DFT results

* BaSi2 in P6/mmm: PBEsol lowest optical phonon at the zone centre (negative if imaginary) -80.82 cm⁻¹
* Si2Ge3C in Imm2, orthorhombic, -0.5% biaxial strain in the (001) plane: HSE06 lowest optical phonon at the zone centre (negative if imaginary) 103.9 cm⁻¹
* In2Te5 (diindium pentatelluride) in I4/m, tetragonal: r2SCAN lowest optical phonon at the zone centre (negative if imaginary) 45.86 cm⁻¹
* Zr2InN in R3m, rhombohedral: PET-OMAD-S (machine-learned potential) lowest optical phonon at the zone centre (negative if imaginary) 79.22 cm⁻¹
* TiMoVCrC2 in P4mm, tetragonal: r2SCAN lowest optical phonon at the zone centre (negative if imaginary) 163.9 cm⁻¹
* MgScPtAu in F-43m, cubic: HISS lowest optical phonon at the zone centre (negative if imaginary) 63.01 cm⁻¹
* CaSr3S4 in P4/mmm, tetragonal: PBEsol lowest optical phonon at the zone centre (negative if imaginary) 63.09 cm⁻¹, mean electronic relative permittivity 4.934, mean lattice thermal conductivity at 300 K 8.253 W/(m K), lattice thermal conductivity across the c axis at 300 K 9.168 W/(m K), lattice thermal conductivity along the c axis at 300 K 6.423 W/(m K), mean lattice thermal conductivity at 300 K with a single isotope of each element 8.326 W/(m K)
* ZrNb2Te6 in P-31m, on the lattice of ZrTi2Te6: r2SCAN+rVV10 lowest optical phonon at the zone centre (negative if imaginary) 69.37 cm⁻¹
* Lu4Au3Li in P4/mmm, on the lattice of Y4Au3Li: PBEsol lowest optical phonon at the zone centre (negative if imaginary) 31.80 cm⁻¹
* AgAlO2 (silver aluminate) in P63/mmc, hexagonal, +0.75% biaxial strain in the (11-20) plane: r2SCAN lowest optical phonon at the zone centre (negative if imaginary) 51.87 cm⁻¹, mean electronic relative permittivity 5.327, long-wavelength refractive index (mean over directions) 2.308
* Ge7Si in Cm, monoclinic: MACE-MPA-0 (machine-learned potential) lowest optical phonon at the zone centre (negative if imaginary) 71.38 cm⁻¹
* ZrTiSnS6 in P3m1, trigonal, +2% uniaxial strain along [11-20], other dimensions held: PET-OMAD-S+D3(BJ) (machine-learned potential) lowest optical phonon at the zone centre (negative if imaginary) 32.42 cm⁻¹
* 1T-PdSe2 in P-3m1: vdW-DF-C09 lowest optical phonon at the zone centre (negative if imaginary) 123.1 cm⁻¹
* Pt3InSb in P-6m2: PBEsol lowest optical phonon at the zone centre (negative if imaginary) 23.16 cm⁻¹
* BiIn2SbTe6 in Pm, monoclinic, +3% biaxial strain in the (001) plane: r2SCAN+D3(BJ) lowest optical phonon at the zone centre (negative if imaginary) 18.29 cm⁻¹
* Al3BNP3 in Cm, monoclinic, at 2 GPa: MACE-MPA-0 (machine-learned potential) lowest optical phonon at the zone centre (negative if imaginary) 104.9 cm⁻¹
* Ga4AlPAs4 in R3m, rhombohedral, -0.75% biaxial strain in the (0001) plane: r2SCAN lowest optical phonon at the zone centre (negative if imaginary) 48.35 cm⁻¹
* Ag2ZnGeS4 in Pc, monoclinic: PBEsol lowest optical phonon at the zone centre (negative if imaginary) 36.78 cm⁻¹
* LaCuNiP2 in I-4m2, tetragonal: MACE-MPA-0 (machine-learned potential) lowest optical phonon at the zone centre (negative if imaginary) 61.07 cm⁻¹
* BaCuGe3 in I4mm, tetragonal, on the lattice of BaAuGe3: HSE12 lowest optical phonon at the zone centre (negative if imaginary) 88.92 cm⁻¹
* TaVCo2Sb2 in P-4m2, tetragonal: r2SCAN lowest optical phonon at the zone centre (negative if imaginary) 74.21 cm⁻¹
* PbSnTe2 in R3m, rhombohedral, +2.4% uniaxial strain along [1-100], other dimensions held: LDA lowest optical phonon at the zone centre (negative if imaginary) 46.25 cm⁻¹
* Cd3HgTe4 in R3m, rhombohedral: PET-OMat-S (machine-learned potential) lowest optical phonon at the zone centre (negative if imaginary) 19.67 cm⁻¹
* SrCd2Bi2 in P-3m1, trigonal: HSE12s lowest optical phonon at the zone centre (negative if imaginary) 36.59 cm⁻¹
* AlPS4 (aluminum thiophosphate) in I-4, tetragonal, +1% biaxial strain in the (001) plane: r2SCAN lowest optical phonon at the zone centre (negative if imaginary) 109.4 cm⁻¹, mean lattice thermal conductivity at 300 K 8.963 W/(m K), lattice thermal conductivity across the c axis at 300 K 8.496 W/(m K), lattice thermal conductivity along the c axis at 300 K 9.896 W/(m K), mean lattice thermal conductivity at 300 K with a single isotope of each element 9.045 W/(m K)
* 27R-silicon carbide, +1.6% biaxial strain in the (0001) plane, other dimensions held: r2SCAN lowest optical phonon at the zone centre (negative if imaginary) 103.0 cm⁻¹, mean electronic relative permittivity 6.698, long-wavelength refractive index (mean over directions) 2.588, birefringence (extraordinary less ordinary index) 0.022 [measured: unstrained SiC (3C, F-43m): electronic permittivity 6.52; unstrained SiC (6-layer polytype, P63mc): size of the birefringence 0.043 (at 589 nm, Thibault's sodium-light value); unstrained SiC (hexagonal, P63mc): refractive index 2.68 (single crystal, at 495.9 nm, 298 K)]
* moganite (silica) in C2/c, monoclinic, +1% biaxial strain in the (010) plane: r2SCAN lowest optical phonon at the zone centre (negative if imaginary) 58.90 cm⁻¹, mean electronic relative permittivity 2.350, long-wavelength refractive index (mean over directions) 1.533 [measured: unstrained SiO2 (amorphous, vitreous silica): refractive index 1.45; unstrained SiO2 (α-quartz, P3121): electronic permittivity 2.4]
* CN in Pnnm, orthorhombic, -4.5% biaxial strain in the (010) plane, other dimensions held: PBEsol lowest optical phonon at the zone centre (negative if imaginary) 376.3 cm⁻¹
* Sn2As2Te5 in P-3m1, trigonal: r2SCAN+rVV10 (remark: doubtful) lowest optical phonon at the zone centre (negative if imaginary) -39.79 cm⁻¹
* YMoB4 in P6/mmm, hexagonal: PBEsol lowest optical phonon at the zone centre (negative if imaginary) 178.0 cm⁻¹
* YAgO2 in P63/mmc, hexagonal: LDA+U lowest optical phonon at the zone centre (negative if imaginary) 29.90 cm⁻¹, mean electronic relative permittivity 5.205, long-wavelength refractive index (mean over directions) 2.281, birefringence (extraordinary less ordinary index) -0.095
* CuIn4AlTe8 in P-42m, tetragonal: HSE06 lowest optical phonon at the zone centre (negative if imaginary) 37.61 cm⁻¹